Na2B2ZrO6 (space group R-3m) by TASK → harmonic average of the effective mass of holes over crystal directions 1.714 m_e
RuSbAs (space group Pmn21) by PET-OMat-S (machine-learned potential) → VRH shear modulus G 77.95 GPa, VRH Young's modulus 193.9 GPa, Poisson's ratio νH in the Hill approximation 0.244, longitudinal sound speed in the polycrystalline material 5.210 km/s, polycrystalline transverse sound velocity 3.033 km/s, Debye temperature from elastic constants 372.5 K
Li4Rb2KCsTe4 (space group I4mm) by HISS+SOC → calculated band gap Eg 3.11 eV
ZrSc2Fe3Pt6 (space group C2/m) by PBEsol → net magnetic moment μ 0.61 μB per atom
ScY2ZnC (space group P4/mmm) by LDA → density of states within about 0.2 eV of the Fermi energy 0.839 states/eV per atom
IrNb (space group P2/m) by HSE06 → calculated band gap Eg 0.00 eV [observed: IrNb (phase not stated): band gap = 0 eV (a metal, no gap)]
CaBa2C3N6 (space group C2/m) by WC (remark: doubtful: it includes the strain energy of another functional's geometry) → ΔE_mix vs. R-3m CaCN2 and R-3m BaCN2 8.793 meV atom⁻¹
infinite-layer SrCuO2 (space group P4/mmm), -0.8% biaxial strain in the (001) plane by HSE06 (remark: without LO-TO splitting) → top zone-centre optical mode 540 1/cm [observed: unstrained SrCuO2 (Cmcm): highest zone-centre phonon = 580 cm⁻¹ (single crystal, polarized far-infrared reflectivity fit)]
Pd3InCdSi (space group R3m) by HSE03 → density of states within about 0.4 eV of the Fermi energy 0.350 states/eV per atom
GaYOSe2 (space group P4/nmm) by MACE-MPA-0 (machine-learned potential) (remark: without LO-TO splitting) → top zone-centre optical mode 477 1/cm
Au2ZnGe (space group Fm-3m) by rev-vdW-DF2 → volume per atom 17.4 Å^3/atom
Ga2BN2P (space group Imm2), +1% uniaxial strain along [001] by r2SCAN → lattice constant a 3.198 Å, b 9.289 Å, lattice parameter c 4.720 Å, ρ 4.956 g/cm3, mean nearest-neighbour distance 1.792 Å, shortest P nearest-neighbour distance 1.992 Å